DFT results

Calculations on Be₃Hg₂ZnS₆ (#156) (-3.6% isotropic strain within the (0001) plane) with PET-OMat-S (machine-learned potential) (remark: without LO-TO splitting) yield a maximum zone-center phonon frequency (no LO-TO splitting) of 632 cm^-1.

Calculations on Y₃Ru₂Cu (#123) with GGA-PBEsol yield an average DOS within approximately ±0.2 eV of the Fermi level of 0.521 states/eV per atom, a modulus of rigidity (Hill average) of 44.26 GPa, an isotropic Young's modulus in the Voigt–Reuss–Hill (VRH) scheme of 115.9 GPa, an elastic constant C11 of 191.3 GPa, an elastic constant C12 of 45.45 GPa and an elastic constant C13 of 73.08 GPa.

Calculations on YZn₃P₃ (#194) with HSE06 yield a heat of formation of -0.7 eV/atom.

With MACE-MPA-0 (machine-learned potential), we obtain for SrMoO₄ (#166) a mean atomic volume of 12 Å³ per atom. Experimentally, SrMoO4 (I41/a) has a volume of 14.71 Å³/atom (diffraction).